Simulation summary

When tetragonal ordered W₀.₇₅Mo₀.₂₅O₃ (space group I4mm) is calculated with PBEsol, the median ħω of optical transitions is 4.039 eV. When monoclinic ordered Hg₀.₅Zn₀.₅Se (space group Cm) (-1.5% strain applied along the [112̄0] axis) is calculated with r2SCAN, the average volume per atom is 26 A^3/atom. When cubic Sn₃P₄ (space group P4̄3m) (+0.8% biaxial strain parallel to (111)) is calculated with mBJ, the energy at which optical absorption first reaches 10 per micrometre is 1.887 eV, the R at 589 nm is 38.77 %, the n at 589 nm is 4.147, the optical constant k at λ = 589 nm is 0.774, the n at 193 nm is 1.265 and the optical constant k at λ = 193 nm is 2.535. When triclinic C₈H₅ClAs₄ (space group P1̄) is calculated with DSH+SOC, the computed bandgap energy is 2.6 eV. We ran r2SCAN+rVV10 on SrPbCo4C4 (space group I422) and found that its mean density of states in a window of roughly ±0.2 eV centred on EF is 0.481 states/eV per atom. When rhombohedral MgHg₆Te₇ (space group R3m) is calculated with HSE06, the computed bandgap energy is 0.2 eV. Measurements on LuCoC2 (orthorhombic CeNiC2-type, Amm2) find a Debye temperature of 444 K (calorimetric, low temperature specific heat). We ran PBEsol on tetragonal LuCoC₂ (space group P4/nmm) and found that its single-crystal elastic constant C33 is 420.6 GPa, its single-crystal elastic constant C44 is 82.88 GPa, its Poisson's ratio (Voigt–Reuss–Hill average) is 0.272, its polycrystalline P-wave velocity is 5.947 km/s, its S-wave velocity of the polycrystalline material is 3.329 km/s and its Debye temperature from elastic constants is 504.4 K. We ran SevenNet-l3i5 (machine-learned potential) on trigonal RuTi₂O₆ (space group P312) and found that its GH is 68.41 GPa, its Young's modulus (Voigt–Reuss–Hill average) is 185.4 GPa, its single-crystal elastic constant C11 is 320.0 GPa, its single-crystal elastic constant C12 is 179.9 GPa, its single-crystal elastic constant C13 is 169.0 GPa and its single-crystal elastic constant C33 is 259.8 GPa.